Calculated properties

Compound & Space group & System & Functional & Result & measured \\
\hline
Zr3Be5Zn & P-62m & - & DFT-r2SCAN & formation energy from the elements -0.2 eV atom⁻¹ & - \\
Li2LuYO4 & P21/m & - & DFT-HSE06 & theoretical minimum direct band gap 6.28 eV; calculated density 5.90 g/cm^3; decomposition energy (negative if stable) 1 meV per atom & - \\
Li2BaF4 & P2 & - & DFT-r2SCAN & magnetic moment per atom 0.0 μB per atom & - \\
Mg(BF4)I & Cm & - & DFT-r2SCAN & formation energy from the elements -2.8 eV atom⁻¹ & - \\
HfRuTe & F-43m & - & DFT-PBE & V/N 21 Å^3/atom & - \\
Fe3Co4Ga & Im-3m & double counting: fixed, kelvin: 1200 & PBEsol+DMFT at 1200 K with a fixed double counting, paramagnetic & charge gap of the paramagnetic DMFT solution 0.0 eV; maximum persistent local magnetic moment along one axis in the paramagnetic state (DMFT) 2.3 μB; maximum DMFT instantaneous local moment √⟨m_z²⟩ 2.62 μB & - \\
Th3NpO8 & R-3m & - & DFT-r2SCAN & theoretical energy gap 1.1 eV & - \\
SrZn2P2 & P-3m1 & - & evGW0 & theoretical energy gap 1.6 eV & band gap = 1.7 eV (powder, diffuse reflectance) \\
LaLuSe3 & Cmcm & - & DFT-HSE06 & V/N 27 Å^3/atom & - \\
RaSr2Cl6 & Immm & - & DFT-HSE06 & theoretical minimum direct band gap 6.68 eV & - \\
LiAgFe2O4 & P-3m1 & - & r²SCAN+U & largest site-resolved magnetic moment 4.00 μB; magnetic polarization J 0.00 T; E(lowest non-FM order) − E(FM) -4 meV per magnetic atom & - \\
2H-LiTaS2 & - & - & BEEF-vdW & calculated density 6.63 g/cm^3 & - \\